Computed values

rhombohedral Ir-Ni compound Ir$_{3}$Ni (space group R-3m); MACE-MPA-0 (machine-learned potential); polycrystalline shear modulus in the Voigt-Reuss-Hill approximation: 169.7 GPa; Hill-averaged Young's modulus: 436.9 GPa; elastic tensor component C$_{11}$: 638.2 GPa; elastic tensor component C$_{12}$: 251.9 GPa; elastic tensor component C$_{13}$: 197.4 GPa; elastic tensor component C$_{33}$: 536.2 GPa
La3FeSb (space group P4mm); HSE; computed bandgap energy: 0.0 eV
Mn5Fe3 (space group R32); MEAM (force field); bulk modulus B: 142 GPa
VMo2S4 (space group C2/m); r²SCAN (remark: not the ground state); volume: 16 Å³/atom [lab value: volume 16.03 Å³/atom (diffraction)]
orthorhombic Ir-Ga compound IrGa$_{2}$ (space group Immm); r2SCAN-L; volume: 15 Å³/atom [lab value: IrGa2 (Cmcm): volume 15.32 Å³/atom (diffraction)]
tetragonal La-Y-Ag-Cu compound LaYAgCu (space group P4mm); PET-MAD-S 1.6 (machine-learned potential) (remark: without LO-TO splitting); highest phonon wavenumber at q = 0 (without LO–TO splitting): 140 cm-1
tetragonal ordered CdS$_{0.75}$Se$_{0.25}$ (space group I4/mmm); PET-MAD-S 1.6 (machine-learned potential); volume: 21 Å³/atom
tetragonal Ba$_{2}$Ag$_{2}$SeTeH$_{2}$ (space group P4mm), lattice fixed to that of Ba$_{2}$Ag$_{2}$SeTeF$_{2}$; MN12-L; computed minimum direct energy gap: 1.631 eV
tetragonal TaVSi$_{2}$As$_{2}$ (space group P4mm); optB88-vdW; electronic DOS in a window of about ±0.2 eV centered on the Fermi energy: 0.279 states/eV per atom
trigonal In$_{3}$Al$_{3}$PN$_{5}$ (space group P3m1); WC; electronic DOS in a window of about ±0.4 eV centered on the Fermi energy: 0.120 states/eV per atom
cubic strontium yttrium oxide SrY$_{2}$O$_{4}$ (space group Fd-3m); GGA-PBEsol; average ε$_{∞}$: 3.796; directionally averaged long-wavelength refractive index: 1.948; birefringence (n$_{e}$ − n$_{o}$): 0.000
triclinic GaPOS$_{3}$ (space group P1); mTASK; computed bandgap energy: 4.4 eV
zincblende AlN, at a pressure of 6 GPa; LDA; volume: 10 Å³/atom [lab value: AlN (P63mc) at ambient pressure: volume 10.43 Å³/atom (diffraction)]
barium nickelate (space group P6₃mc), +3% uniaxial strain along [11-20]; GGA-PBEsol (remark: doubtful); average ε$_{∞}$: 6.254; directionally averaged long-wavelength refractive index: 2.501
orthorhombic La-Ir-Rh compound LaIrRh (space group Imma); HSE; lowest q = 0 optical phonon frequency ν$_{opt}$ (minus sign if imaginary): 50.07 cm-1
orthorhombic Zr$_{3}$SiSe (space group Cmcm), +1.6% equibiaxial strain in (001); GGA-PBEsol; lowest q = 0 optical phonon frequency ν$_{opt}$ (minus sign if imaginary): 77.12 cm-1